First-principles data

We ran SOGGA on ordered BaCoSi<sub>0.75</sub>Ge<sub>0.25</sub> in I4mm, tetragonal (remark: doubtful: it includes the strain energy of another functional's geometry) and found that its E<sub>f</sub> is -0.5 eV per atom.

When a sheet of PbBi2S4 in R-3m (1 layer) is calculated with SCAN, the ionization potential (IP) is 6.6 eV.

We ran GGA-PBEsol on the (100) MgAg<sub>2</sub>SiS<sub>4</sub> surface in I-42m, tetragonal (film thickness 8.2 Å) and found that its ionization potential (IP) is 5.7 eV.

We ran GGA-PBEsol on the (110) RhPd<sub>4</sub>Ni<sub>4</sub> surface in I4/mmm, tetragonal (film thickness 22.4 Å) and found that its work function Φ is 5.1 eV.

We ran GGA-PBEsol on VIn15 in Fmm2 (middle pair) (remark: doubtful: the cell, or its vacuum, may be too small for this result) and found that its energy of the pair relative to the two isolated defects is -0.293 eV.

We ran HSE on a neutral francium vacancy (6-fold site) in Fr<sub>3</sub>LuF<sub>6</sub> in I4/m, tetragonal (30-atom cell, chemical potentials of the pure elements) (remark: doubtful: it includes the strain energy of another functional's geometry) and found that its ΔE<sub>f</sub> is 7.1 eV.

When the (110) Fe<sub>4</sub>PdNi<sub>5</sub> surface in Pmmm, orthorhombic (film thickness 4.1 Å) is calculated with EAM (force field), the surface energy is 1.5 J/m².

We ran GGA-PBEsol on the (110) surface of LaYRuPd in F-43m (7.4 Å film) and found that its work function Φ is 3.4 eV.

When the (110) IrRhZnSn surface in F-43m, cubic (film thickness 8.8 Å) is calculated with HSEsol (remark: doubtful: it includes the strain energy of another functional's geometry), the surface energy is 1.6 J/m².

We ran LDA on V3Pd6CuAg2 in Cmmm and found that its density of states within about 0.4 eV of the Fermi energy is 0.879 states/eV per atom.

When the (010) HgGeSe surface in P2<sub>1</sub>/m, monoclinic (film thickness 5.9 Å) is calculated with HSE, the calculated E<sub>g</sub>^dir is 1.553 eV.

When a slab cut parallel to the (0001) plane of CrAl<sub>3</sub> (approximately 9 Å thick, with Zn on the outermost Al sites) is calculated with MS0, the density of states within about 0.2 eV of the Fermi energy is 0.363 states/eV per atom, the spin polarization around the Fermi energy is 14.13 % and the largest local spin magnetic moment μ<sub>spin</sub> is 3.806 Bohr magnetons.

When arsenic substituting for selenium in BSeS in P-1, triclinic (sublattice concentration 1/12) is calculated with r2SCAN+D3(BJ), the energy of substitution is 1.0 eV.

We ran r2SCAN-L on a neutral O vacancy (site 2 of 4) in Ba2Ru3O10 in P-1 (30-atom cell) and found that its density of states within about 0.4 eV of the Fermi energy is 0.565 states/eV per atom.

When monoclinic As2 O1 S1 Se1 in C2/m is calculated with PBEsol+D3(BJ) (remark: doubtful: it includes the strain energy of another functional's geometry), the E<sub>f</sub> is -0.4 eV per atom.

When a slab cut parallel to the (110) plane of TiPd<sub>2</sub>Sn (thickness ≈ 9 Å) is calculated with HSE, the density of states within about 0.2 eV of the Fermi energy is 0.562 states/eV per atom.

We ran GGA-PBEsol on a neutral zirconium-on-platinum antisite (5-fold site) in ZrPt<sub>2</sub>Si<sub>2</sub> in P4/nmm, tetragonal (supercell size: 40 atoms) and found that its mean outward displacement of first-shell atoms from the defect site is 0.216 angstrom and its maximum displacement of a host atom from its unrelaxed position is 0.933 angstrom.

When CoSb<sub>2</sub>O<sub>6</sub> in P-31m, trigonal is calculated with PBEsol+SOC (remark: not the ground state), the largest local spin magnetic moment μ<sub>spin</sub> is 2.623 Bohr magnetons and the maximum on-site orbital magnetic moment (absolute value) is 0.168 Bohr magnetons. Measurements on CoSb2O6 (P42/mnm) find an ordered moment of 3.3 μB (powder, for Co, neutron diffraction).

We ran r²SCAN on a neutral silver-on-aluminum antisite in YAuAgAl in F-43m, cubic (supercell size: 32 atoms) and found that its density of states within about 0.4 eV of the Fermi energy is 0.397 states/eV per atom.

When germanium substituting for aluminum in Fe<sub>5</sub>Al<sub>2</sub>Si in Fmmm, orthorhombic (sublattice concentration 1/8) is calculated with r²SCAN (remark: doubtful: the cells may be in different spin or electronic states, so their differences needn't come from the stated change), the density of states within about 0.4 eV of the Fermi energy is 0.609 states/eV per atom, the spin polarization around the Fermi energy is 1.07 %, the cell spin magnetic moment is 0.228 Bohr magnetons and the largest local spin magnetic moment μ<sub>spin</sub> is 2.642 Bohr magnetons.

When Ti<sub>3</sub>MoRh<sub>2</sub> in P4/mmm, tetragonal is calculated with r²SCAN, the E<sub>f</sub> is -0.7 eV per atom.

When the (001) CsO<sub>4</sub>Br surface in I4<sub>1</sub>/amd, tetragonal (film thickness 18.5 Å) is calculated with HSE, the ionization potential (IP) is 8.5 eV.

We ran HSE on silicon substituting for aluminum in Zr<sub>5</sub>Cu<sub>2</sub>Al in C2/m, monoclinic (sublattice concentration 1/4) and found that its energy of substitution is -0.4 eV.

When Au substituting for Cu (site 1 of 3) in Mg2YCu9 in R-3m (3.7% Au) is calculated with GGA-PBEsol, the density of states within about 0.4 eV of the Fermi energy is 0.428 states/eV per atom.

When CaHI in P4/nmm, tetragonal is calculated with PET-OMat-S+D3(BJ) (machine-learned potential), the V/N is 23 Å^3/atom. As measured, CaHI (P4/nmm) has a volume of 24.70 Å³/atom (diffraction).

When strontium substituting for bismuth (site 3 of 3) in tsumoite (BiTe) (sublattice concentration 1/18) is calculated with SCAN+rVV10 (remark: doubtful: the moment doesn't fit the electron count, so bands are partly filled on this k-mesh), the cell spin magnetic moment is 0.750 Bohr magnetons and the largest local spin magnetic moment μ<sub>spin</sub> is 0.060 Bohr magnetons.

When La<sub>2</sub>Ni in C2/m, monoclinic is calculated with HSE, the calculated band gap is 0.0 eV.

We ran r2SCAN+rVV10 on the (10-10) Ru<sub>3</sub>Ir<sub>2</sub>Co surface in P-3m1, trigonal (film thickness 9.2 Å) and found that its calculated band gap is 0.0 eV.

When a 2D sheet of Nb<sub>2</sub>Mo<sub>3</sub>S<sub>7</sub>Se<sub>3</sub> in Cm, monoclinic (1 monolayer) is calculated with optB88-vdW, the calculated E<sub>g</sub>^dir is 0.302 eV.

When CaYAl<sub>2</sub>Si<sub>2</sub> in C2/m, monoclinic is calculated with r²SCAN, the elastic-constant Debye temperature T<sub>D</sub> is 485.3 K.

We ran MS0 on the (110) RbAuSeS<sub>2</sub> surface in C2/c, monoclinic (film thickness 10.9 Å) and found that its ionization potential (IP) is 5.5 eV.

We ran optB86b-vdW on the (100) surface of HfGeO4 in I41/amd (10.0 Å film) (remark: doubtful: it includes the strain energy of another functional's geometry) and found that its surface energy is 1.1 J/m².